First-principles data

Calculations on In4Ga4As4BiSb3 (space group R3m) with LDA+SOC (remark: doubtful: it includes the strain energy of another functional's geometry) yield an E_form of -0.1 eV/atom.
Calculations on AlNaCs2H6 (space group Fm-3m) with DFT (PBEsol) yield a static dielectric constant ε0 of 9.
With DFT (PBEsol), we obtain for a neutral Se self-interstitial in Sn2GeSeTe2 (space group P3m1) (24-atom cell, μi = μi(pure element)) a formation enthalpy of 1.7 eV.
Calculations on a neutral Pd vacancy in Sr2PdO3 (space group Immm) (under +3.6% of biaxial strain in the (001) plane, 30-atom cell, from the pure elements) with MS2 (remark: doubtful: it includes the strain energy of another functional's geometry) yield a formation enthalpy of 2.5 eV.
Calculations on PdPtSi (space group I-4m2) with DFT-LDA yield a density of states within about 0.2 eV of the Fermi energy of 0.431 states/eV per atom and a mean Fermi speed of 6.754 10⁵ m/s.
With vdW-DF2, we obtain for AuCu3-type Bi3La a density of states within about 0.2 eV of the Fermi energy of 0.661 states/eV per atom and a mean Fermi speed of 6.923 10⁵ m/s.
With DFT-LDA, we obtain for the NiFeB2 (010) surface (space group Amm2) (5.6 Å thick layer) an electron work function of 5.1 eV.
With DFT (PBE), we obtain for the (110) surface of rock-salt BaO (space group Fm-3m) (11.7 Å film) a conduction band minimum below the vacuum level of 1.1 eV. In experiments on BaO (Fm-3m), the electron affinity is 1 eV.
Calculations on a 2D sheet of PbF4 (space group I4/mmm) (2 monolayers) with PBE0@PBE (remark: doubtful: the k-points may have missed a band edge, or a crossing of bands) yield a calculated band gap of 5.3 eV.
Calculations on TaMn2Al (space group Fm-3m) with DFT (PBEsol) yield an a-axis length of 5.938 angstrom, a density of 10.08 g/cm^3, an average nearest-neighbor distance of 2.571 angstrom and a smallest interatomic separation of 2.571 angstrom.
Calculations on a 2D sheet of tetradymite Bi2Te2S (2 monolayers) with r2SCAN+D3(BJ) yield a calculated band gap of 0.9 eV. When bulk Bi2Te2S (R-3m) is measured, the band gap is 0.22 eV (polycrystal, from the Seebeck coefficient against temperature).
With B3LYP, we obtain for Cr2MgO4 (space group I41/amd) a calculated largest eigenvalue gap in the neighborhood of the Fermi level of 4.595 eV, a calculated occupied-unoccupied gap of 4.595 eV and a largest local magnetic moment (spin contribution) of 2.429 μ_B. Experiment gives it an ordered moment of 1.63 μB (for Cr, neutron powder diffraction). Experiment gives Cr2MgO4 (Fd-3m) a band gap of 3.47 eV (nanostructure, UV-vis absorbance).
With DFT (r2SCAN), we obtain for the neutral Li interstitial in corundum-type Ga2O3 (oxygen-rich, 40 atoms/cell) a formation enthalpy of 1.2 eV.
Calculations on the AlCuCo2 (001) surface (space group C2/c) (4.1 Å thick layer) with DFT (r2SCAN) (remark: doubtful: it includes the strain energy of another functional's geometry) yield a surface energy γ of 1.6 J/m2.
With DFT (PBEsol), we obtain for Cd2SeS (space group Pmn21) an E_form of -0.6 eV/atom.
With PET-OMat-S (machine-learned potential), we obtain for the AlNbTiC (10-10) surface (space group P-3m1) (10.6 Å thick layer) a surface energy γ of 2.6 J/m2.
With DFT-LDA, we obtain for the body-centered cubic Mo (111) surface (10.0 Å thick layer) an electron work function of 3.7 eV. Measurements on it find a work function of 4.3 eV (single crystal, (111) face, thermionic emission).
Calculations on the (100) surface of Cd2SeTe (space group P4/nmm) (4.2 Å film) with DFT (r2SCAN) yield a calculated band gap of 1.0 eV.
Calculations on the ZnMgSe2 (11-20) surface (space group P3m1) (6.2 Å thick layer) with HSE06@PBE yield a conduction band minimum below the vacuum level of 3.3 eV.
Calculations on TiGe2O6 (space group C2) with MACE-MPA-0 (machine-learned potential) yield a shear modulus (VRH average) of 19.81 GPa, an isotropic Young's modulus in the Voigt–Reuss–Hill (VRH) scheme of 46.80 GPa, an ω_max(Γ) of the simulation cell of 861.9 cm⁻¹, a mixing energy relative to GeO2 and TiO2 in the P3121 structure of -8.201 meV atom⁻¹, a νH of 0.181 and a longitudinal acoustic velocity (polycrystalline average) of 3.947 km s⁻¹.
With PBEsol+D3(BJ), we obtain for the (11-20) surface of GaAlN2 (space group P3m1) (9.5 Å film) a conduction band minimum below the vacuum level of 3.6 eV.
With DFT (PBE), we obtain for a (110) surface slab of RhRe (roughly 10 Å in thickness, corresponding to a {100} face of the cubic parent) an a-axis length of 3.811 angstrom, a lattice parameter b of 3.958 angstrom, an average nearest-neighbor distance of 2.614 angstrom and a geometric thickness (center to center of the outermost atoms) of 7.513 angstrom.
Calculations on the (10-10) surface of 2H-SiC (space group P63mc) (5.3 Å film, hydrogen-capped) with DFT (PBEsol) yield a film thickness t between the outermost non-hydrogen atom centers of 3.514 angstrom and a minimum interatomic distance excluding H atoms of 1.876 angstrom.
Calculations on a neutral Sn self-interstitial in zinc-blende SnGe (32-atom simulation cell) with DFT (PBEsol) yield a largest host-atom relaxation distance of 0.155 angstrom.
With PW91, we obtain for the Ga2NbTi (110) surface (space group Pmmm) (6.8 Å thick layer) (remark: doubtful: it includes the strain energy of another functional's geometry) a surface energy γ of 1.4 J/m2.
With DFT (r2SCAN), we obtain for the AlInCu2O4 (11-20) surface (space group R-3m) (4.6 Å thick layer) a conduction band minimum below the vacuum level of 4.0 eV.
With SevenNet-0+D3(BJ) (machine-learned potential), we obtain for S-site P (site 5 of 6) in Sb4S3Se3 (space group Pm) (site fraction 1/12) a substitutional energy of 1.0 eV.
Calculations on InScSi2O7 (space group C2) with DFT-LDA yield a density of 4.300 g/cm^3, an average nearest-neighbor distance of 1.710 angstrom, an a-axis length of 6.512 angstrom, a lattice parameter b of 8.499 angstrom, a c lattice constant of 4.688 angstrom and an angle between the a and c axes of the conventional cell of 102.5 °.
With DFT (PBE), we obtain for In-site Pb in CuPt-type AlInP2 (site fraction 1/7) a substitutional energy of 1.6 eV.
With PET-OMat-S (machine-learned potential), we obtain for the (001) surface of NiCu (space group P4/nmm) (21.1 Å film) a surface energy γ of 1.7 J/m2.
Calculations on Cs3HF2 (space group Immm) with DFT (PBEsol) yield a calculated largest eigenvalue gap in the neighborhood of the Fermi level of 3.160 eV and a calculated occupied-unoccupied gap of 3.160 eV.
Calculations on AlBN2 (space group Cm) with HSE06@PBE yield a calculated lowest direct bandgap of 4.807 eV.